Computed values

Ta2WMoC2 in Pm
functional: DFT-HSE06
computed bandgap energy: 0.0 eV

TiS2 (titanium(IV) sulfide) in P42/mnm, pressurized to 2 GPa
functional: DFT-PBEsol
lowest q = 0 optical phonon frequency ν_opt (minus sign if imaginary): 42.59 cm^-1

Ta8CoSi3 in P422
functional: DFT-PBEsol
V/N: 16 Å³ per atom

BaPdZn2 in R-3m, at the lattice parameters of BaCuZn2
functional: DFT-PBEsol
computed bandgap energy: 0.0 eV

Li2Na2HfTe4 in C222
functional: rev-vdW-DF2
formation enthalpy: -0.7 eV/atom

YLuVAsO8 in I-4m2
functional: r2SCAN+D3(BJ)-ATM
static ε_r: 10

Mg2Zr2Ag in I4/mmm
functional: DFT-PBEsol
second-order elastic constant C33: 110.0 GPa
second-order elastic constant C44: 54.26 GPa
ν (Hill average): 0.291
polycrystalline longitudinal sound velocity: 4.632 km/s
S-wave velocity of the polycrystalline material: 2.513 km/s
Θ_D (elastic): 305.2 K

TaCu3 in Pm-3m
functional: rVV10
formation enthalpy: 0.3 eV/atom

PtAlSn in F-43m
functional: PBEsol+SOC
formation enthalpy: -0.7 eV/atom

NiAs-type scandium monotelluride, under uniaxial strain of +1% in the [1-100] direction
functional: DFT (LDA)
remark: doubtful
average Fermi velocity: 3.126 10⁵ m/s

TaPd2 in C2/m
functional: DFT-HSE06
average DOS within approximately ±0.4 eV of the Fermi level: 0.455 states/eV per atom

ordered Ca5Mg0.5Cd0.5 in I4/mmm
functional: PET-OMat-S (machine-learned potential)
S-wave velocity of the polycrystalline material: 2.250 km/s
Θ_D (elastic): 221.8 K

AlB2-type scandium diboride
functional: DFT-PBEsol
ρ(300 K): 8 μΩ cm
observed: resistivity 55 μΩ cm

PdAg2I6 in P-31m
functional: DFT-PBEsol
remark: without LO-TO splitting
ω_max(Γ): 157 cm^-1

ordered Cd0.4Hg0.6S0.4Te0.6 in R3m
functional: DFT-PBEsol
formation enthalpy: -0.3 eV/atom

CuFe2IO6 in R3
functional: SevenNet-0 (machine-learned potential)
remark: without LO-TO splitting
ω_max(Γ): 613 cm^-1

ordered Sc0.5In0.25Al0.25N in R-3m
functional: DFT-PBEsol
lowest q = 0 optical phonon frequency ν_opt (minus sign if imaginary): 118.2 cm^-1
average high-frequency dielectric constant: 8.529
direction-averaged n(0): 2.920
refractive index difference n_e − n_o: -0.041

ordered AlP0.8As0.2 in I-4
functional: DFT-PBEsol
direction-averaged n(0): 2.924

Cs2ZrBr5I in I4mm, (100) plane strained biaxially by -0.8%
functional: DD-RSH-CAM
computed lowest direct band-gap energy E_dir: 4.667 eV

CaIn2TiO6 in R3
functional: GW (G0W0 from HSE06)
computed bandgap energy: 4.8 eV

zinc-blende cadmium(II) sulfide, +6.75% shear, axes [001] and [110]
functional: PBEsol+D3(BJ)
remark: without LO-TO splitting
ω_max(Γ): 249 cm^-1
observed: CdS (F-43m): highest zone-centre phonon 246 cm⁻¹ (film, 4.1 nm, 100 K, in situ resonant Raman)

Cs2InCl5 in I4mm
functional: DFT-r2SCAN
static ε_r: 6

ordered Si0.25Ge0.75 in R3m
functional: DFT-r2SCAN
V/N: 22 Å³ per atom

Mo2ZrCN2 in I4/mmm
functional: DFT-r2SCAN
V/N: 11 Å³ per atom